formula, symmetry, method, remark, result, expt.
perovskite LaRhO3, -, vdW-DF3-opt2, -, heat of formation -2.35 eV per atom, -
zinc-blende GaP, F-43m, r2SCAN meta-GGA, -, heat of formation -0.53 eV per atom, "formation enthalpy -103.2 kJ/mol (298 K, tin solution calorimetry)"
YbB6, Pm-3m, DFT (PBEsol), -, volume 9.8 Å³ per atom, -
triclinic TlSbS2, -, B3LYP, "it relaxed far from the starting structure; of the electrons alone, at long wavelengths", RI 2.40; birefringence 0.569, -